Computed values

As measured, unstrained Ni6BSi2 (P-62m) has a volume of 10.38 Å³/atom (diffraction). According to SevenNet-0 (machine-learned potential), Ni6BSi2 (P-62m) (-1% biaxial strain in the (0001) plane) has an average volume per atom of 10 Å³/atom.
At the GGA-PBE level, a sheet of BiSbI6 (+2% uniaxial strain along a shortest lattice vector) shows an ionization potential of 6.4 eV.
According to r²SCAN+rVV10, Sc2AlB3N6 (P3m1) (at the lattice parameters of Ga2AlB3N6) has a D(E) averaged from about 0.4 eV below to about 0.4 eV above EF of 0.288 states/eV per atom.
According to GGA-PBEsol, KLaTi2O6 (P4/mmm) (+2.4% biaxial strain parallel to (001)) has an average in-plane normal stress (+ tensile, − compressive) of 7.551 GPa.
Experiment gives KZnAs (P63/mmc) a = 4.23, c = 10.234 Å (diffraction). According to GGA-PBEsol, KZnAs (P6_3/mmc) has an a of 4.198 angstrom, a c-axis lattice parameter of 10.18 angstrom, a volumetric mass density of 3.833 g/cm³ and an average nearest-neighbor distance ⟨dNN⟩ of 2.788 angstrom.
According to r²SCAN+rVV10, WPCl (P-6m2) (under an applied pressure of 1 GPa) has a D(E) averaged from about 0.2 eV below to about 0.2 eV above EF of 0.595 states/eV per atom.
At the PBE0 level, ZrSiO4 (P-3m1) shows a theoretical smallest direct gap of 6.215 eV.
At the rev-vdW-DF2 level, ZnGeO2 (C2/m) shows a formation energy from the elements of -1.2 eV atom⁻¹.
According to SevenNet-0 (machine-learned potential), ordered Sn0.5Ge1.5SiN4 (Pm) has an isotropic shear modulus μ (Hill approximation) of 66.29 GPa, a Hill-averaged Young's modulus of 175.4 GPa, an isotropic Poisson ratio (VRH) of 0.323, a Vickers hardness HV from an empirical formula of 10.01 GPa, an isotropic aggregate VP of 7.314 km s⁻¹ and a transverse sound velocity vt of the polycrystalline aggregate of 3.741 km s⁻¹.
According to PET-OMat-S (machine-learned potential), full-Heusler TaFe2Al (Fm-3m) has an average volume per atom of 13 Å³/atom.
At the GGA-PBEsol level, Ta2TiVB4 (P2/m) shows an average volume per atom of 11 Å³/atom.
According to LDA, ordered Si0.5Ge0.5 (Pmm2) (-1.5% biaxial strain parallel to (001)) has a lowest q = 0 optical phonon frequency ν_opt (minus sign if imaginary) of 69.37 cm⁻¹.
At the r²SCAN level, WTiO4 (Cmmm) (-2% biaxial strain parallel to (010)) shows a D(E) averaged from about 0.2 eV below to about 0.2 eV above EF of 0.561 states/eV per atom.
According to PET-MAD-S 1.6 (machine-learned potential), CaZnPt2F12 (P-1) has a lowest q = 0 optical phonon frequency ν_opt (minus sign if imaginary) of 74.40 cm⁻¹.
At the r²SCAN level, Mg2Zn3O5 (Imm2) (+0.5% biaxial strain in the (001) plane) shows an average electron effective mass of 0.28 m_e.
According to GGA-PBEsol, NiGaAs (F-43m) (at the lattice parameters of NiSiAs) has a theoretical band-gap energy of 0.0 eV.
At the LDA level, NaInCl4 (sodium tetrachloroindate) (P3m1) (remark: doubtful) shows a hole effective mass (harmonic mean over directions) of 2.490 m_e.
According to GGA-PBE, Si3GeO8 (C2) (on the lattice of SnSi3O8) has a theoretical band-gap energy of 4.8 eV.
At the WC level, Ti4CoAlN2 (P-6m2) (+1.5% uniaxial strain along [0001]) shows an average volume per atom of 12 Å³/atom.
Experiment gives SiC (α (mainly 6H), P63mc) a band gap of 2.86 eV (298 K). According to HSE, SiC (silicon carbide) (P3m1) has a theoretical band-gap energy of 2.7 eV.
At the PET-MAD-S 1.6 (machine-learned potential) level, Sn3SeTe2 (C2/m) shows an average volume per atom of 31 Å³/atom.
At the GGA-PBEsol level, sphalerite zinc selenide (-3% biaxial strain parallel to (001)) shows a lowest q = 0 optical phonon frequency ν_opt (minus sign if imaginary) of 216.2 cm⁻¹.
As measured, unstrained Mo3P (I-42m) has a volume of 14.46 Å³/atom (173 K, diffraction). According to MACE-MPA-0 (machine-learned potential), Mo3P (trimolybdenum phosphide) (I-42m) (uniaxial strain ε = +0.8% along [100]) has an average volume per atom of 14 Å³/atom.
According to rVV10, SnReS3Se (P3m1) (under an applied pressure of 0.5 GPa) has an a of 3.621 angstrom, a c-axis lattice parameter of 11.53 angstrom, a volumetric mass density of 6.090 g/cm³, an average nearest-neighbor distance ⟨dNN⟩ of 2.547 angstrom, a smallest first-neighbour distance of tin of 2.592 angstrom and a distance from tin to the furthest atom in its first coordination sphere of 2.697 angstrom.